Calculated properties

orthorhombic ZnSiN2, (100) surface plane, t_film = 13.2 Å by HSE06@PBE → VBM depth below vacuum 6.53 eV
rhombohedral In2S3 (R-3c), (10-11) surface plane, t_film = 8.2 Å by DFT (PBE) → VBM depth below vacuum 6.72 eV
rhombohedral ordered Ga0.5Al0.5N (R3m), (11-20) surface plane, t_film = 4.7 Å by PBE+D4 → VBM depth below vacuum 5.32 eV
orthorhombic Cs3HF2 (Immm), (001) surface plane, t_film = 12.8 Å by HSE06@PBE → VBM depth below vacuum 3.91 eV
hexagonal BiTeCl (P6_3mc), isolated sheet, 3-layer by r2SCAN+D3(BJ) (remark: doubtful) → VBM depth below vacuum 7.09 eV
cubic KBH4 (F-43m), (110) surface, 9.4 Å film by HSE06 hybrid DFT → VBM depth below vacuum 7.42 eV
orthorhombic Zn3S2Se (Imm2), (100) surface plane, t_film = 9.6 Å by DFT (PBEsol) → VBM depth below vacuum 5.88 eV
orthorhombic Ge2N2O (Cmc2_1), (010) surface plane, t_film = 11.6 Å by PBE0@PBE → VBM depth below vacuum 7.88 eV
tetragonal LaBiAl2O6 (I-42m), (100) surface plane, t_film = 10.7 Å by HSE06@PBE → VBM depth below vacuum 6.99 eV
Ge3N4, (0001)-oriented film, thickness ~8 Å, P replacing the outermost N atoms by DFT (PBEsol) → VBM depth below vacuum 5.77 eV
TiO2(B), (001) surface plane, t_film = 12.5 Å by DFT (PBEsol) → VBM depth below vacuum 6.96 eV [observed: TiO2 (P42/mnm): ionisation energy 7.36 eV (single crystal, (001) face, photoelectron spectroscopy)]
monoclinic MgSnO2 (P2_1/m), (010) surface plane, t_film = 5.3 Å by HSE06@PBE → VBM depth below vacuum 5.18 eV
Sn2GeSe6 (C2/m), sheet, 2 layers by PBE+D3 → VBM depth below vacuum 5.75 eV
GaSe, sheet by DFT (PBE) → VBM depth below vacuum 5.59 eV
trigonal Al6SbP2As3 (P31m), (10-10) surface plane, t_film = 12.0 Å by HSE06@PBE → VBM depth below vacuum 5.77 eV
monoclinic ordered In0.5Ga0.5Se (Cm), isolated sheet, 1-layer slab by HSE06@PBE → VBM depth below vacuum 6.24 eV
Ga4AlP5 (R3m), (11-20) surface, 5.8 Å film by HSE03 → VBM depth below vacuum 5.81 eV
rhombohedral Sb2SeTe2 (R3m), isolated sheet, 2-layer by DFT-LDA (remark: doubtful) → VBM depth below vacuum 5.50 eV
orthorhombic Na2Te (Pnma), (010) surface plane, t_film = 9.6 Å by DFT (PBE) → VBM depth below vacuum 4.21 eV
WS2, neutral S-on-W antisite in a sheet, 36-atom cell by optB88-vdW → VBM depth below vacuum 5.44 eV
monoclinic ZrTiN2O (Cc), (010) surface plane, t_film = 5.4 Å by DFT (PBE) → VBM depth below vacuum 5.70 eV
M'-LuTaO4 (P2/c), (010) surface plane, t_film = 5.4 Å by DFT (PBEsol) → VBM depth below vacuum 7.77 eV
2H-AlP, (10-10) surface plane, t_film = 10.0 Å by optB88-vdW → VBM depth below vacuum 5.93 eV
GeS2, isolated sheet by r2SCAN meta-GGA → VBM depth below vacuum 5.94 eV
RbGeCl3 (P21/m), (100) surface, 21.9 Å film by DFT (PBE) → VBM depth below vacuum 5.78 eV
A-type La2O3, (0001) surface plane, t_film = 18.1 Å by DFT (PBEsol) → VBM depth below vacuum 5.51 eV
BiSbSTe2, sheet by DFT (PBEsol) → VBM depth below vacuum 5.16 eV
alpha-quartz BeF2 (P3_121), (0001) surface plane, t_film = 7.0 Å by r2SCAN meta-GGA → VBM depth below vacuum 10.20 eV
CdSb (Pbca), (010) surface, 12.4 Å film by r2SCAN meta-GGA → VBM depth below vacuum 4.62 eV
wurtzite CdSe, (10-10) surface plane, t_film = 7.6 Å by DFT (PBE) → VBM depth below vacuum 5.71 eV [observed: CdSe (P63mc): ionisation energy 6.65 eV]
1T-HfSe2 (P-3m1), sheet, 3 layers by DFT (PBE) → VBM depth below vacuum 5.60 eV
monoclinic AlBNAs (Cm), (010) surface plane, t_film = 6.6 Å by r2SCAN meta-GGA (remark: doubtful: the cells may differ in a second way, such as a distortion that only some of them made, so their differences needn't come from the stated change) → VBM depth below vacuum 5.17 eV